DFT results

1. BaNiIO6 (P312): DFT-HSE06 computed band gap 2.18 eV
2. TaV2Ru3 (P4/mmm): DFT-r2SCAN computed band gap 0.00 eV
3. K2Li14Zr3O14 (Immm): DFT-HSE06 computed band gap 6.13 eV
4. La3TiO4Cl5 (Pnma): DFT-HSE06 computed band gap 5.13 eV
5. Sc2Ru2Ga (P4/mbm): DFT-r2SCAN computed band gap 0.00 eV
6. HfSnSe4 (P2/m): DFT-HSE06 computed band gap 0.08 eV
7. Cu2Cr3TiSe8 (R-3m): DFT-r2SCAN computed band gap 0.00 eV
8. Ca2VN3 (C2/c): DFT-HSE06 computed band gap 2.74 eV
9. double perovskite Sr2CdWO6 (P2_1/c): DFT-HSE06 computed band gap 4.69 eV
10. BaMgGe (P6_3/mmc): DFT-r2SCAN computed band gap 0.16 eV
11. Na2ZnCoF6 (P2_1/c): DFT-HSE06 computed band gap 5.02 eV
12. TlBiGeS4 (P2_1/c): r2SCAN+rVV10 computed band gap 1.80 eV
13. Nb3Br8 (R-3m): DFT-HSE06 computed band gap 1.16 eV [measured: optical gap 0.37 eV (layer-dimerized low-temperature phase, single crystal, FTIR transmission spectroscopy)]
14. Pd5GaSb (P4/mmm): DFT-HSE06 computed band gap 0.00 eV
15. Ca3PN (Pm-3m): GW (G0W0 from r2SCAN) computed band gap 2.07 eV
16. Cs6BaI8 (R-3): r2SCAN+rVV10 computed band gap 4.30 eV
17. BaMoF5 (C2/c): DFT-HSE06 computed band gap 3.79 eV
18. AgScGeS3 (Cmcm): DFT-HSE06 computed band gap 1.51 eV
19. Ca2HfZrP4 (P2/m): DFT-HSE06 computed band gap 0.00 eV
20. LiBiInO4 (Imma): DFT-HSE06 computed band gap 0.00 eV
21. MgPd15Sb4 (P4/mmm): DFT-r2SCAN computed band gap 0.00 eV
22. P (Amm2): DFT-HSE06 computed band gap 1.53 eV [measured: P (black phosphorus (orthorhombic), Cmce): band gap 0.33 eV (4.4 K, scanning tunneling spectroscopy)]
23. C8H11Br3Ti (P-1): DFT-HSE06 computed band gap 3.30 eV
24. BaCa2Al (P4mm): DFT-r2SCAN computed band gap 0.00 eV